Simulation summary

Crystal & Symmetry & Theory & Cell volume per atom [Å3/atom] & experimental value \\
\hline
trigonal Au3 Nb1 Te4 & P$\bar{3}$m1, no. 164 & r2SCAN+rVV10 & 24.5 & - \\
cubic cobalt fluoride & Pa$\bar{3}$, no. 205 & r²SCAN & 10.6 & CoF2 (P42/mnm): volume = 11.68 Å³/atom (diffraction) \\
tetragonal Ga1 Ge2 Hf4 Ni4 Sb1 & I$\bar{4}$2m, no. 121 & r²SCAN & 17.0 & - \\
CaGe2As2 & R-3m & HSE06+D3 & 21.2 & - \\